Ni₈AuInSn₂ in P3m1, no. 156, 16 GPa | vdW-DF2 | density of states within about 0.4 eV of the Fermi level: 0.857 states/eV per atom
Ag₂ZnSiS₂Te₂ in Pm, no. 6 | HSE06 | energy relative to the Fmm2 order: 2.986 meV/atom
NbCo₃Si₅ in I4̄m2, no. 119 | PBEsol | bulk modulus: 193 GPa
Sc₃AuIn₂ in P4/mmm, no. 123 | TPSS | density of states within about 0.2 eV of the Fermi level: 0.914 states/eV per atom
AgCu₅ in R32, no. 155, at the lattice parameters of RhCu₅ | r2SCAN | mean distance to the nearest neighbour: 2.530 Å | mean distance from the Ag site to its 12 nearest neighbours: 2.573 Å
ordered HgSe₀.₁₂₅Te₀.₈₇₅ in Fmm2, no. 42 | Stillinger-Weber (force field) | bulk modulus: 43 GPa
C₆H₈As₂O₄S in P2₁/m, no. 11 | TASK | hole mass (harmonic mean over directions): 0.866 m_e
In₂Al₂BP₅ in Cm, no. 8, ε_biax = +1.2% in the (010) plane | r2SCAN | calculated smallest direct gap: 1.050 eV
Al3GaN3P in Pm | PET-MAD-S 1.6 (machine-learned potential) | volume: 12.7 Å³/atom
MnPd2Ni6 in C2/m | PET-OMat-S (machine-learned potential) | shear modulus (Hill average): 71.64 GPa | Young's modulus (Hill average): 185.1 GPa | Poisson's ratio (Hill average): 0.291 | longitudinal speed of sound in a polycrystal: 5.081 km/s | transverse speed of sound in a polycrystal: 2.756 km/s | elastic Debye temperature: 398.5 K
Ta₂Co₉Ni in P4/mmm, no. 123 | HISS (remark: doubtful: the cell isn't fully relaxed) | calculated band gap: 0.00 eV
Cs₂MoF₅ in P4/mmm, no. 123 | PBEsol | formation energy: -2.57 eV/atom
Mg2Sc2O5 in P63/mmc, -3% uniaxial strain along [1-100] | HSE06 | calculated smallest direct gap: 5.146 eV | energy relative to the unstrained cell: 5.310 meV/atom | uniaxial stress, positive in tension: -4.452 GPa
LaCoAs in I4₁md, no. 109 | MACE-MPA-0 (machine-learned potential) (remark: without LO-TO splitting) | highest zone-center phonon: 208 cm-1
URhAl in P6̄2m, no. 189 | PBEsol | volume: 17.9 Å³/atom [observed: volume = 18.79 Å³/atom (diffraction)]
Nb₅Cr in Cmmm, no. 65, ε_biax = -2% in the (001) plane | SevenNet-l3i5 (machine-learned potential) | energy relative to the unstrained cell: 7.006 meV/atom | mean in-plane stress, positive in tension: -3.148 GPa
Mg2Ta3O8 in C2/m | HSE06 (remark: doubtful: it includes the strain energy of another functional's geometry) | formation energy: -2.66 eV/atom
WMo2Ni2 in I4mm, -1.6% uniaxial strain along [001] | r2SCAN | lattice constant a: 3.142 Å | lattice constant c: 13.71 Å | density: 12.10 g/cm³ | mean distance to the nearest neighbour: 2.529 Å | shortest distance from Ni to its first shell of neighbours: 2.482 Å | longest distance from Ni to its first shell of neighbours: 3.142 Å
Ti₂NbB₄ in Immm, no. 71 | LDA | density of states within about 0.2 eV of the Fermi level: 0.306 states/eV per atom
TiSi₂O₆ in C222, no. 21 | PBEsol | formation energy: -2.92 eV/atom
hexagonal lanthana in P3̄m1, no. 164, ε_[112̄0] = -2%, uniaxial | PBEsol (remark: without LO-TO splitting) | highest zone-center phonon: 441 cm-1 [observed: unstrained La2O3 (P-3m1): highest zone-centre phonon = 408 cm⁻¹ (single crystal, Raman spectroscopy)]
C3H6CrN2O6 in P21/m, -2.25% biaxial strain in the (001) plane, other dimensions held | HSE06 (remark: doubtful) | hole mass (harmonic mean over directions): 4.162 m_e
Al2Se3S2 in Cm, -1% uniaxial strain along [010] | PET-OMAD-S+D3(BJ) (machine-learned potential) | energy relative to the unstrained cell: 0.743 meV/atom | uniaxial stress, positive in tension: -1.166 GPa
LiAgCrO₄ in I4̄, no. 82 | vdW-DF2 | electron effective mass: 2.18 m_e